Relaxed structures from a DFT study of Si on Mg's site in MgF2 (P42/mnm)

They can include metastable forms and reference structures, such as a clean host or a free molecule. Learned potentials proposed many of the starting structures, and made any amorphous part.

A periodic cell (F52Mg25Si, charge +1, atomic moments summing to 0.8 μB), relaxed in r2SCAN with forces of up to 0.22 eV/Å left:
78
Lattice="9.2388 0 -3.0447 0 4.6194 -9.1341 4.6194 9.2388 0" pbc="T T T"
F 8.361 5.505 -10.71
Mg 6.892 6.968 -10.658
F 10.163 8.308 -10.665
F 10.16 12.946 -10.666
F 8.356 10.128 -10.648
Mg 11.522 11.523 -10.621
F 10.638 6.004 -9.15
Mg 4.637 4.614 -9.136
Mg 9.24 4.617 -9.072
F 1.349 5.955 -9.136
F 6.041 6.008 -9.148
F 3.2 7.821 -9.138
F 7.855 7.811 -9.146
Mg 4.609 9.24 -9.137
Mg 9.258 9.208 -9.128
F 6.02 10.647 -9.137
F 10.64 10.626 -9.111
F 7.839 12.456 -9.139
F 12.465 12.467 -9.144
F 5.502 12.98 -7.693
F 5.53 3.705 -7.606
F 3.703 5.53 -7.631
F 8.323 5.523 -7.593
Mg 2.344 6.949 -7.584
Mg 6.929 6.931 -7.608
F 5.526 8.329 -7.627
F 10.158 8.314 -7.602
F 8.35 10.124 -7.611
F 3.705 10.159 -7.624
F 12.956 10.161 -7.627
Mg 6.976 11.508 -7.622
Mg 11.549 11.551 -7.6
F 3.196 3.24 -6.112
F 7.849 3.199 -6.068
Mg 4.613 4.632 -6.098
Mg 9.235 4.611 -6.069
F 6.017 6.024 -6.09
F 10.637 6.007 -6.102
F 3.226 7.85 -6.075
F 7.846 7.834 -6.087
Mg 4.628 9.246 -6.108
Mg 9.251 9.226 -6.08
F 10.662 10.622 -6.069
F 6.009 10.663 -6.113
Mg 2.315 2.306 -4.581
Mg 6.888 2.348 -4.557
F 0.907 3.695 -4.551
F 5.513 3.733 -4.566
F 10.156 3.694 -4.555
F 3.705 5.544 -4.576
Mg 2.312 6.929 -4.566
Mg 6.935 6.926 -4.569
Mg 11.52 6.908 -4.593
F 5.541 8.336 -4.584
F 8.333 10.153 -4.571
F 8.36 0.889 -4.513
F 8.336 5.528 -4.549
F 10.16 8.325 -4.548
F 3.222 3.231 -3.068
Mg 4.604 4.649 -3.051
Mg 4.623 9.241 -3.104
Si 9.236 0.006 -3.045
F 1.405 1.386 -3.036
F 6.026 1.398 -3.039
F 7.844 3.211 -3.041
Mg 9.254 4.616 -3.041
F 10.662 6.034 -3.04
F 6.002 6.051 -3.03
F 3.231 7.847 -3.028
F 7.819 7.853 -3.029
F 12.517 7.891 -3.041
Mg 9.229 9.242 -3.043
Mg 2.341 2.332 -1.558
F 3.704 0.911 -1.513
F 5.507 3.728 -1.531
F 3.699 5.545 -1.512
Mg 6.972 6.889 -1.52
F 5.504 8.361 -1.444
